DFT results

RuTiZrBa$_3$O$_9$ (No. 38) by r2SCAN meta-GGA -> DOS near E$_F$ (about ±0.4 eV) 0.127 states/eV per atom, degree of spin polarisation around E$_F$ -89.56 %, largest on-site spin moment 1.239 Bohr magnetons
BaCaMn$_4$Sb$_4$ (barium calcium manganese antimonide) (No. 6) by DFT (PBEsol) -> DOS near E$_F$ (about ±0.2 eV) 0.815 states/eV per atom, degree of spin polarisation around E$_F$ -18.86 %, largest on-site spin moment 2.749 Bohr magnetons
Hg$_2$ZnS$_2$Se (No. 36) by PET-OMat-S (machine-learned potential) (remark: without LO-TO splitting) -> maximum zone-center phonon frequency (no LO-TO splitting) 285 cm⁻¹
ullmannite-type BiIrSe, +1.6% strain applied along the [111] axis by DD-r2SCANH -> calculated bandgap 0.9 eV
Ba3In2O6 (I4/mmm) by PET-OMat-S (machine-learned potential) -> mean atomic volume 18 Å³ per atom [experiment: volume = 17.29 Å³/atom (diffraction)]
BeAg2GeS4 (I-42m) by DFT (PBEsol) -> mean atomic volume 19 Å³ per atom
Sr$_3$Ge$_2$O$_7$ (No. 139) by r2SCAN meta-GGA -> cell parameter a 3.829 Å, c lattice constant 19.98 Å, theoretical density 5.897 g/cc, avg. NN distance r$_{NN}$ 2.071 Å, minimum first-shell distance around O 1.892 Å, d$_{max}$ from O to its first coordination shell 1.918 Å
PtSn$_2$Nb$_2$S$_{10}$ (platinum tin niobium sulfide) (No. 164), pressurized to 6 GPa by DFT-LDA -> DOS near E$_F$ (about ±0.4 eV) 0.278 states/eV per atom
SrPbGeSe4 (Ama2), +2.4% shear strain between [100] and [010] by r2SCAN meta-GGA -> absorption edge at α = 10 μm⁻¹ 2.418 eV, power reflection coefficient at 589 nm 29.84 %, real refractive index (589 nm) 3.404, extinction coefficient at 589 nm 0.103, real refractive index (193 nm) 1.790, extinction coefficient at 193 nm 1.990
Ti$_6$In$_2$N (titanium indium nitride) (No. 164), pressurized to 3 GPa by SOGGA -> mean atomic volume 15 Å³ per atom
Sr$_3$MoO$_6$ (strontium molybdenum oxide) (No. 14) by SevenNet-0 (machine-learned potential) -> mean atomic volume 15 Å³ per atom
intermetallic W$_2$Co$_3$Cu (No. 166), lattice parameters set to Nb$_2$Co$_3$Cu values by DFT (PBEsol) -> net spin moment 0.3 μB per atom
Sr2Pd3AgBi4 (P-4m2) by r2SCAN meta-GGA -> DOS near E$_F$ (about ±0.2 eV) 0.403 states/eV per atom
nevskite (bismuth monoselenide), +3% shear deformation between [11$\bar{2}$0] and [0001] by rVV10 -> calculated bandgap 0.0 eV
lonsdaleite (C) (P63/mmc) by GFN1-xTB (tight binding) -> lowest Γ-point phonon frequency excluding acoustic modes (imaginary reported as negative) 522.2 cm⁻¹
CaN$_6$ (calcium nitride) (No. 11) by PET-OMat-S (machine-learned potential) (remark: doubtful: the cell is unstable against strain in DFT) -> Voigt–Reuss–Hill shear modulus 12.76 GPa, modulus of elasticity (Hill average) 31.51 GPa, Hill-averaged Poisson ratio 0.235, longitudinal sound velocity v$_l$ (polycrystalline) 4.152 km s⁻¹, transverse elastic wave velocity in the polycrystal 2.444 km s⁻¹, elastic Debye temperature θ$_D$ 336.3 K